Formula; Symmetry; System; Method; Remark; Result; lab value
pyrochlore Bi2Sn2O7; Fd-3m; +2% uniaxial strain along [110], other dimensions held; r2SCAN; -; "average nearest-neighbor distance ⟨dNN⟩ 2.141 Å; shortest Sn–neighbor distance in the first coordination shell 2.068 Å; maximum first-shell Sn–neighbour separation r_max 2.101 Å"; -
Ni7CoIn4; P-6m2; -; r2SCAN; -; mean atomic volume 13.8 A^3/atom; -
BaMgAgGa; R3m, No. 160; +1.2% [0001] uniaxial strain; N12; -; "near-Fermi-level density of states (DOS, window half-width ≈ 0.2 eV) 0.722 states/eV per atom; mean carrier speed at the Fermi energy 3.565 10⁵ m/s; applied uniaxial stress (σ > 0 for tension) 0.482 GPa"; -
Co5Al; P-62m, No. 189; biaxial ε∥ = -2%, (0001) plane; LDA; -; mean atomic volume 10.1 A^3/atom; -
chalcopyrite-type zinc germanium phosphide; -; biaxial ε∥ = -1%, (110) plane; r2SCAN; -; calculated energy gap 1.41 eV; unstrained ZnGeP2 (I-42d): band gap = 2.0 eV (single crystal, absorption edge and electroreflectance)
YbCo2Ga2; I4/mmm, No. 139; biaxial ε∥ = -3%, (001) plane; r2SCAN; -; energy difference ΔE with respect to the unstrained lattice 10.35 meV atom⁻¹; -
Mo2Si; P-31m; -; r2SCAN; -; mean atomic volume 17.6 A^3/atom; -
SrMgZnSi2; I-4, No. 82; -; MS2; -; calculated energy gap 0.00 eV; -
Ge3NbO8; Cmmm, No. 65; -; WC; -; near-Fermi-level density of states (DOS, window half-width ≈ 0.4 eV) 0.149 states/eV per atom; -
C26H12Se8; P-1, No. 2; -; PET-MAD-S 1.6+D3(BJ) (machine-learned potential); -; ΔHf 0.21 eV/atom; -
GeAs4S7; P-3m1; on the lattice of GeSb4S7; TASK; -; effective mass of electrons 0.23 m₀; -
PuNi3; R-3m, No. 166; -; SevenNet-l3i5 (machine-learned potential); -; mean atomic volume 14.3 A^3/atom; volume = 14.64 Å³/atom (diffraction)
C10H6N2O4; P-1, No. 2; -; DD-RSH-CAM; -; calculated smallest valence-to-conduction band gap at the same k-point 4.216 eV; -
SrSbO3; C2/m, No. 12; -; PBEsol; -; mean atomic volume 14.3 A^3/atom; -
PtNiCu2Al6; P3m1, No. 156; -; MACE-MPA-0 (machine-learned potential); -; mean atomic volume 14.9 A^3/atom; -
Ti2NbCo6Ni3; R3m, No. 160; biaxial ε∥ = +0.5%, (11-20) plane; HSE06; -; mean atomic volume 11.4 A^3/atom; -
WTi2IrO8; Cmm2, No. 35; +1.5% [001] uniaxial strain; PBEsol+DMFT; -; "maximum dynamically screened moment of a d shell in the paramagnetic state 0.077 μB; max. instantaneous d moment 1.171 μB; effective mass enhancement 1.019"; -
Eu2InBi5; I4/mmm; -; PET-OMat-S (machine-learned potential); "not the ground state; without LO-TO splitting"; top zone-centre optical mode 92 cm⁻¹; -
Cd3GeS3Te; Amm2, No. 38; biaxial ε∥ = -1.5%, (001) plane; PET-OMAD-S (machine-learned potential); -; "energy difference ΔE with respect to the unstrained lattice 1.677 meV atom⁻¹; average of the two in-plane principal stresses (tension taken as positive) -0.697 GPa"; -
HfO; P-62m; -; r2SCAN-L; -; near-Fermi-level density of states (DOS, window half-width ≈ 0.2 eV) 0.024 states/eV per atom; -
Ag2UF8; I4/mmm, No. 139; -; r2SCAN; -; mean atomic volume 16.0 A^3/atom; -
WSe2; P-6m2; at 1.5 GPa; GFN1-xTB (tight binding); -; effective mass of electrons 0.55 m₀; -
CuZr; Cm, No. 8; -1.5% [001] uniaxial strain; SevenNet-l3i5 (machine-learned potential); -; "energy difference ΔE with respect to the unstrained lattice 0.494 meV atom⁻¹; applied uniaxial stress (σ > 0 for tension) -0.586 GPa"; -
SnHg5S3Te3; Cm; -; PBEsol; -; average first-shell bond length around the Hg site 2.890 Å; -